[r2SCAN meta-GGA] SrCaHf2O6 (Pmc21): mean atomic volume = 13.2 Å³ per atom
[r2SCAN meta-GGA] AlVBO4 (Imma, #74): largest site-resolved magnetic moment = 1.83 μB, Js = 0.00 T, E(lowest non-FM order) − E(FM) = -341 meV per magnetic atom
[r2SCAN meta-GGA] Ba2CuO2(BO3) (P21/m, #11), non-spin-polarized: volumetric mass density = 4.92 g/cc, cohesive energy = 5.53 eV per atom
[r2SCAN meta-GGA] Mn4AlGe (Amm2, #38), (001) surface plane: E_surf = 1.30 J m⁻²
[evGW0 from r2SCAN] Ca2LaYMg2Ta2O12 (P1, #1): Eg^dir (evGW₀) = 7.30 eV
[r2SCAN meta-GGA] Sr3Sc3Sb4 (C2/m, #12): mean atomic volume = 30.7 Å³ per atom
[r2SCAN meta-GGA] Ca2MoCu (Pmmn): mean atomic volume = 27.0 Å³ per atom
[r2SCAN+rVV10] MoMn3As3 (C2/m, #12) (remark: the magnetic order is undecided): total magnetic moment per atom = 1.11 Bohr magnetons per atom
[r2SCAN meta-GGA] Sr3ZrO5 (C2, #5): mean atomic volume = 16.1 Å³ per atom
[r2SCAN meta-GGA] WMnB (Pnma, #62): mean atomic volume = 10.6 Å³ per atom
[r2SCAN+rVV10] RuV2O7 (Pnna, #52): total magnetic moment per atom = 0.00 Bohr magnetons per atom
[r2SCAN meta-GGA] Al4GeC2 (C2/m, #12): calculated Eg (direct) = 0.82 eV
[r2SCAN meta-GGA] Si2O3F2 (P6mm, #183), (11-20) surface plane (remark: perhaps lowered by a distortion): E_surf = 1.22 J m⁻²
[r2SCAN+rVV10] copper indium telluride (Pmc21, #26): mean atomic volume = 29.8 Å³ per atom; vs lab value: CuInTe2 (I-42d): volume 29.33 Å³/atom (diffraction)
[r2SCAN meta-GGA] ordered Sn0.5Ge0.5S (P21, #4): mean atomic volume = 25.5 Å³ per atom
[r2SCAN+U] Ni2ScNbO6 (Pc, #7): mean atomic volume = 10.4 Å³ per atom
[r2SCAN+rVV10] PtSb4Si4Te11 (P1, #1), (001) surface plane: E_surf = 0.15 J m⁻²
[r2SCAN meta-GGA] lanthanum dialuminide (I41/amd, #141): total magnetic moment per atom = 0.00 Bohr magnetons per atom
[r2SCAN+rVV10] NbWS5 (Pmn21, #31): volumetric mass density = 5.08 g/cc, energy above the convex hull of competing phases = 32 meV per atom, cohesive energy = 5.28 eV per atom, D(EF) = 0.07 per eV per atom
[r2SCAN, of the electrons alone, at long wavelengths] Mg2(CH2O2N)(BO3) (Ama2, #40): refractive index n = 1.451, birefringence = 0.089
[r2SCAN+U+rVV10] W2MoO7 (P21/c): volumetric mass density = 8.12 g/cc, energy above the convex hull of competing phases = 34 meV per atom, D(EF) = 0.08 per eV per atom
[r2SCAN meta-GGA] La5Ni2As (P21/c, #14): ΔEf = -0.56 eV per atom
[r2SCAN+rVV10] GdHBr (R-3m): B0 = 33 GPa
[r2SCAN meta-GGA] Al4As2Se3 (Cc): total magnetic moment per atom = 0.00 Bohr magnetons per atom